{"compound": "MgGeP2", "space_group": "I-42d", "system": "Rh on Ge's site", "method": "r2SCAN, against HSE06's band edges", "defect's donor level, below the conduction-band bottom [eV]": 1.29, "defect's acceptor level, above the valence-band top [eV]": 1.31, "defect's deepest level, from the nearer band edge [eV]": 0.82, "peak of the defect's emission [eV]": 1.06, "defect's classical barrier to capture [eV]": 1.23}
{"compound": "SrCaI4", "space_group": "P2/m", "system": "(20-1) surface", "method": "r2SCAN+rVV10", "surface energy [J/m2]": 0.2}
{"compound": "HfNbSn", "space_group": "I4/mmm, No. 139", "system": "(001)-oriented surface", "method": "RPBE", "adsorption energy of whole H2O in RPBE [eV]": -0.51}
{"compound": "Al2SiO4(OH)2", "space_group": "Pna2_1, No. 33", "method": "r2SCAN", "volume [Å³/atom]": 8}
{"compound": "LiCu2Sn", "space_group": "P6_3/mmc, No. 194", "method": "r2SCAN", "mean energy of a set of vacancies [eV]": 0.74}
{"compound": "Ni5B2", "space_group": "C2/c, No. 15", "system": "(311)-oriented surface, no spin", "method": "PBEsol", "work function [eV]": 5.1}
{"compound": "LiMgIn", "space_group": "P3m1, No. 156", "method": "r2SCAN", "volume [Å³/atom]": 21}
{"compound": "Ga3AlN4", "space_group": "Cm, No. 8", "method": "HSE06 with spin-orbit coupling where it matters, at 300 K", "density-of-states mass of the electrons in HSE06 [mₑ]": 0.23}
{"compound": "KNb3O8", "space_group": "P2_1/m, No. 11", "system": "start: r²SCAN", "method": "GW (G0W0@r2SCAN)", "computed band gap [eV]": 5.5, "experiment": "KNb3O8 (Cmcm): optical gap 3.7 eV (at an unstated temperature, on a powder)"}
{"compound": "CuAuGa2Te2Se2", "space_group": "C2", "method": "r2SCAN+rVV10", "density [g/cm³]": 6.63, "energy above competing phases [meV/atom]": 77, "cohesive energy [eV/atom]": 3.39}
{"compound": "LuNi2Si2", "space_group": "I4/mmm, No. 139", "system": "(105)-oriented surface, no spin", "method": "r2SCAN", "work function [eV]": 4.0}
{"compound": "Pt3Si", "space_group": "Pnma", "system": "(011) surface", "method": "r2SCAN", "work function [eV]": 5.4}
{"compound": "calcite-type GaBO3", "method": "PBEsol", "density [g/cm³]": 4.96, "energy above competing phases [meV/atom]": -6}
{"compound": "BaC4O4", "space_group": "I4/mcm, No. 140", "system": "(100)-oriented surface", "method": "r2SCAN+rVV10", "ionization energy [eV]": 5.3}
{"compound": "PdSe2", "space_group": "C2/c", "system": "interstitial Au", "method": "a hydrogen-like model (on r2SCAN's band mass)", "remark": "a hydrogen-like estimate", "defect's donor level, below the conduction-band bottom [eV]": 0.01, "defect's deepest level, from the nearer band edge [eV]": 0.01}
{"compound": "AcSnO", "space_group": "P4/nmm, No. 129", "system": "(101)-oriented surface", "method": "r2SCAN", "work function [eV]": 3.1}
{"compound": "tetragonal BaTiO3", "space_group": "P4mm, No. 99", "system": "(210)-oriented surface", "method": "the study of adsorption in HSE06+D4 (starting from r2SCAN's structures)", "adsorption energy of OH by HSE06+D4 [eV]": 1.38}
{"compound": "Sr15InGe16O48", "space_group": "Fmm2", "method": "r2SCANh", "volume [Å³/atom]": 11}
{"compound": "Ca2Pd2Sb", "space_group": "C2/c, No. 15", "system": "(11-1)-oriented surface", "method": "r2SCAN", "work function [eV]": 3.4}
{"compound": "Cd3GaSbTe3", "space_group": "R3m, No. 160", "method": "G0W0@r2SCAN (with r2SCAN's spin-orbit coupling added)", "computed least direct gap by G0W0 with spin-orbit coupling [eV]": 0.85, "computed excess of the least direct gap over the band gap by G0W0 with spin-orbit coupling [eV]": 0.00}
{"compound": "DyNiSn", "space_group": "Pnma", "system": "(210) surface, no spin", "method": "r2SCAN", "surface energy [J/m2]": 1.3}
{"compound": "LuFe10Si2", "space_group": "C2/m, No. 12", "method": "r2SCAN", "net moment [μB/atom]": 1.8}
{"compound": "AgAlTe2", "space_group": "I-42d, No. 122", "method": "DD-RSH-CAM with spin-orbit coupling", "computed excess of the least direct gap over the band gap by DD-RSH-CAM [eV]": 0.00}
{"compound": "Zn2SnS4", "space_group": "I-4", "method": "HSE06", "net moment [μB/atom]": 0.0}
{"compound": "KVO3", "space_group": "Pbcm, No. 57", "method": "r2SCAN+rVV10", "density [g/cm³]": 3.02, "energy above competing phases [meV/atom]": -21, "cohesive energy [eV/atom]": 5.45, "experiment": "density 2.848 g/cm³ (orthorhombic, calculated from measured cell, X-ray density)"}
{"compound": "Sn3SiO5", "space_group": "Cc, No. 9", "system": "no spin", "method": "r2SCAN", "energy of formation [eV/atom]": -1.9}
{"compound": "Sr2YTaO6", "space_group": "I4/m, No. 87", "method": "r2SCAN", "energy of formation [eV/atom]": -3.5}
{"compound": "CoTeO3", "space_group": "Pnma, No. 62", "system": "(001)-oriented surface", "method": "r2SCAN+U+rVV10", "ionization energy [eV]": 5.8}
{"compound": "Mo3I8", "space_group": "P-3m1, No. 164", "method": "r2SCAN+rVV10", "shear modulus [GPa]": 13, "Young's modulus [GPa]": 32}
{"compound": "ZrSnO4", "space_group": "Cmmm, No. 65", "system": "Ca on the Sn site (Ca_Sn)", "method": "the study of a defect (r2SCAN, against HSE06's band edges, with one trapped carrier's self-interaction removed)", "defect's formation energy in mid-gap, under the growth that favours it [eV]": 1.90}
{"compound": "Ca2Pd3Cu", "space_group": "R-3m, No. 166", "system": "(01-12)-oriented surface", "method": "r2SCAN+rVV10", "work function [eV]": 3.4}
{"compound": "Pd3In2P", "space_group": "Cmcm, No. 63", "method": "r2SCAN", "shear modulus [GPa]": 34, "Young's modulus [GPa]": 94}